DFT results

* BaFe2SnO6 in P4/mmm: DFT-PBE (remark: doubtful) density of states within about 0.2 eV of the Fermi level 0.378 states/eV per atom
* HfTi2Se5Te, two-dimensional structure, using the HfZr2Se5Te cell parameters: DFT-PBE work function 5.23 eV
* platinum ditelluride, two-dimensional structure, biaxial in-plane strain ε = +2%: DFT-PBEsol mean distance to the nearest neighbour 2.691 Å, height between the outermost atoms 2.673 Å, shortest distance from Pt to its first shell of neighbours 2.691 Å, longest distance from Pt to its first shell of neighbours 2.691 Å
* Mn2CoGaN in P4/mmm, No. 123: DFT-PBE density of states within about 0.2 eV of the Fermi level 0.846 states/eV per atom, spin polarisation near the Fermi level 9.30 %, largest spin moment on one atom 1.340 μB
* Ba2RuNbO6 in P4/mmm, No. 123: MACE-MPA-0 (machine-learned potential) elastic constant C44 76.66 GPa, Poisson's ratio (Hill average) 0.302, longitudinal speed of sound in a polycrystal 6.112 km/s, transverse speed of sound in a polycrystal 3.254 km/s, elastic Debye temperature 448.6 K
* CdSnO3 in Cm: HSE06@PBE computed band gap 1.65 eV; vs lab value: CdSnO3 (Pnma): optical gap 3.0 eV (at an unstated temperature)
* ordered Ga0.75Al0.25N in P3m1, No. 156, +1.6% uniaxial strain parallel to [0001]: PBEsol+D3 electron effective mass 0.20 electron masses
* YIn2Cu3O6 in C2/m, No. 12, +1.2% uniaxial strain parallel to [001]: PET-OMAD-S (machine-learned potential) volume 14.1 Å³ per atom
* ordered MnS0.5Se0.5 in R-3m, No. 166: SevenNet-0 (machine-learned potential) (remark: without LO-TO splitting) highest zone-center phonon 226 cm⁻¹
* ZrNiGe2Si2 in F222, No. 22: DFT-PBE volume 15.9 Å³ per atom
* Ba2LaNbO6 in C2/m, No. 12, (001) plane strained biaxially by -3%: DFT-PBEsol computed band gap 3.05 eV
* ordered PbS0.5Se0.5 in R3m, No. 160: DFT-PBE hole mass (harmonic mean over directions) 0.616 m_e